Calculated properties

* Mg2GeO4 (space group P-3m1), +1.6% uniaxial strain along [11-20], other dimensions held: r2SCAN meta-GGA average distance from each atom to its closest neighbor 1.853 Å, d_min(O–first shell) 1.739 Å, d_max from O to its first coordination shell 1.785 Å
* rhombohedral NiO (nickel monoxide) (space group R-3m, rhombohedral), +2% uniaxial strain along [11-20], other dimensions held: DFT (PBEsol) (remark: doubtful) m_e* 0.92 m₀
* trigonal SnSi5C6 (space group P3m1, trigonal), -1.2% biaxial strain in the (0001) plane: GLLB-SC m_e* 0.54 m₀
* LiPbN (space group P42/mmc), at 6 GPa: DFT (PBE) V/N 15.9 Å³/atom
* monoclinic Ge3Si13 (space group Cm, monoclinic), +2% uniaxial strain along [100]: Tersoff (force field) V/N 20.7 Å³/atom
* orthorhombic ZrTeO5 (space group Amm2, orthorhombic): DFT (PBEsol) (remark: doubtful: the gap is so narrow that the bands may be inverted) m_e* 0.71 m₀
* monoclinic HgCd5S3Se3 (space group Cm, monoclinic): DFT (PBEsol) d_min(Se–first shell) 2.612 Å, d_max from Se to its first coordination shell 2.645 Å
* wurtzite HgS (space group P63mc), -3.6% uniaxial strain along [11-20]: Stillinger-Weber (force field) (remark: without LO-TO splitting) maximum zone-center phonon frequency (no LO-TO splitting) 354 cm-1; vs experimental value: unstrained HgS (P3121): highest zone-centre phonon = 342 cm⁻¹ (Raman and infrared spectroscopy)
* AgFeNbO4 (space group P4122): r2SCAN meta-GGA calculated band gap on the k-point mesh, which may exceed the true gap (0 if below 0.1 eV) 0.70 eV
* orthorhombic Zn3SeTe2 (space group C222, orthorhombic): DFT (PBEsol) V/N 25.9 Å³/atom
* rock-salt silver(I) chloride, started as rocksalt: DFT (PBEsol) (remark: doubtful: it includes the strain energy of another functional's geometry) formation energy -0.41 eV per atom; vs experimental value: formation enthalpy = -127 kJ/mol, or -0.6581 eV/atom (298.15 K)
* La2CoZrO6 (space group P4/mmm): AM05 (remark: doubtful: it includes the strain energy of another functional's geometry) formation energy -2.84 eV per atom
* CdBe4S3Se2 (space group R3m): r2SCAN meta-GGA calculated band gap E_g 2.58 eV
* hexagonal WMoN2 (space group P-6m2, hexagonal), +0.8% biaxial strain in the (10-10) plane: PET-MAD-S 1.6 (machine-learned potential) V/N 10.2 Å³/atom
* orthorhombic Pb2Cd2CuAu (space group F222, orthorhombic), -3% uniaxial strain along [001]: DFT (PBE) DOS within ~0.2 eV of E_F 0.357 states/eV per atom, strain energy 2.655 meV per atom
* tetragonal Ba8As4OH2 (space group I4/mmm, tetragonal): r2SCAN meta-GGA compression modulus 39 GPa
* GeF2 (space group P42/mnm): PBE0@PBE calculated band gap E_g 4.85 eV
* NaSrTa2O6 (space group Cmmm): PET-OMAD-S (machine-learned potential) V/N 12.6 Å³/atom
* rhombohedral AgMo (space group R-3m, rhombohedral): r2SCAN meta-GGA (remark: doubtful: it includes the strain energy of another functional's geometry) total-energy difference E − E_Cmmm 19.02 meV per atom
* tetragonal PtNa2H4 (space group I4/mmm, tetragonal): DFT (PBEsol) m_e* 0.52 m₀
* tetragonal InSc2YN4 (space group I4/mmm, tetragonal), -2.4% uniaxial strain along [110], other dimensions held: DFT (PBEsol) m_e* 0.30 m₀
* rhombohedral Ge5Si9 (space group R3m, rhombohedral): Tersoff (force field) single-crystal elastic constant C44 49.42 GPa, polycrystalline Poisson's ratio ν (Hill average) 0.245, hardness (Vickers, empirical estimate) 8.312 GPa, polycrystalline P-wave velocity 6.827 km s⁻¹, polycrystalline shear wave velocity 3.969 km s⁻¹, elastic-constant Debye temperature T_D 475.9 K
* rhombohedral MnCr3NbTa (space group R3m, rhombohedral): DFT (PBE) DOS within ~0.2 eV of E_F 1.391 states/eV per atom
* Li2SnMoO6 (space group R-3), -3% biaxial strain in the (0001) plane: PET-OMAD-S (machine-learned potential) lowest zone-center optical phonon frequency (negative if imaginary) 167.3 cm-1